Calculated properties

Formula	Symmetry	System	expt.	Theory	Remark	ω_max(Γ) [cm-1]
Zn₄O₃S	I-42m, #121	under 12 GPa	-	r2SCAN+D3(BJ)	without LO-TO splitting	577
Rh₂MgBaN₂	P4/mmm, #123	same cell size and shape as CaMgRh₂N₂	-	SG4	without LO-TO splitting	821
Cu₂CaSiSe₄	I-42m, #121	same cell size and shape as CaCu₂SiS₄	-	DFT-HSE06	without LO-TO splitting	492
GaTa₂B	P6₃/mmc, #194	-	-	PET-OMat-S (machine-learned potential)	without LO-TO splitting	687
Ge3C	P-3m1	on the lattice of Si3C	-	DFT-r2SCAN	without LO-TO splitting	729
ZnCaBaAs₂	Cmc2₁, #36	-	-	DFT-r2SCAN	without LO-TO splitting	249
ordered Mg₀.₄Zn₀.₆Se₀.₈Te₀.₂	Imm2, #44	under 8 GPa	-	DFT-r2SCAN	without LO-TO splitting	377
stannous chloride	C2/m, #12	-	-	DFT (LDA)	without LO-TO splitting	237
cobalt monoboride	Pnma, #62	+0.8% isotropic strain within the (001) plane	-	HISS	without LO-TO splitting	724
BaMgOPo	P63mc	+3% biaxial strain in the (0001) plane, other dimensions held	-	PET-MAD-S 1.6 (machine-learned potential)	without LO-TO splitting	607
BaNa₂P₂	I4/mmm, #139	-	-	PET-MAD-S 1.6 (machine-learned potential)	without LO-TO splitting	396
PtNO₂F₆	Cmmm, #65	under 1 GPa	-	rVV10	without LO-TO splitting	2314
ZrAuGa	P63mc	-	-	DFT-HSE06	without LO-TO splitting	214
ordered In₀.₂Ga₀.₈P₀.₈Sb₀.₂	R3m, #160	strained +4.5% in shear between [11-20] and [1-100]	-	DFT-r2SCAN	without LO-TO splitting	374
Sb2Ga2PAs3	Pmm2	-	-	DFT-HSE06	without LO-TO splitting	296
Be₃HgSe₄	P-43m, #215	-	-	PET-OMat-S (machine-learned potential)	without LO-TO splitting	495
ordered In₀.₅Al₀.₅Sb₀.₂₅As₀.₇₅	P-4m2, #115	uniaxial strain ε = +1.5% along [001]	-	DFT (LDA)	without LO-TO splitting	357
BeMgGe₂P₄	I-4, #82	-	-	PET-OMAD-S (machine-learned potential)	without LO-TO splitting	539
NiCo₃AgNb	R3m, #160	-	-	DFT-PBEsol	without LO-TO splitting	395
Al₂In₂NP₃	Amm2, #38	-	-	DFT-HSE06	without LO-TO splitting	591
Fe₃Cd₂Si	R-3m, #166	-	-	HSE12s	without LO-TO splitting	388
Cu₄PdSb	F-43m, #216	under 12 GPa	-	DFT-r2SCAN	without LO-TO splitting	378
ordered In₀.₂₅Ga₀.₂₅Al₀.₅N	I-42m, #121	-1.2% isotropic strain within the (001) plane	-	DFT-PBEsol	without LO-TO splitting	673
PdTi₅	P4/mmm, #123	-	-	DFT-r2SCAN	without LO-TO splitting	270
CoMn	Pmma, #51	under 4 GPa	-	PET-OMAD-S (machine-learned potential)	without LO-TO splitting	315
Mn₂EuAs₂	P-3m1, #164	-	-	DFT-r2SCAN	not the ground state; doubtful; without LO-TO splitting	208
PtRhFeV	Pmmm, #47	uniaxial strain ε = +0.5% along [001]	-	DFT-PBEsol	doubtful; without LO-TO splitting	230
15R-SiC	R3m	at 15 GPa	SiC (15R, R3m) at ambient pressure: highest zone-centre phonon = 965 cm⁻¹ (Raman)	DFT-r2SCAN	without LO-TO splitting	1006
carbon dioxide	I-4m2, #119	-	CO2 (alpha-CO2 (cubic), Pa-3): highest zone-centre phonon = 2344 cm⁻¹ (film, 65 K, infrared transmission spectroscopy)	DFT-PBEsol	without LO-TO splitting	1225
GaNi₂Ta	P4/mmm, #123	-	-	PET-OMat-S (machine-learned potential)	without LO-TO splitting	227
KZn2BO3Cl2	R32	+0.75% biaxial strain in the (0001) plane	-	SevenNet-l3i5 (machine-learned potential)	without LO-TO splitting	1197
Al₅ScN₆	P31m, #157	-	-	PET-OMAD-S (machine-learned potential)	without LO-TO splitting	742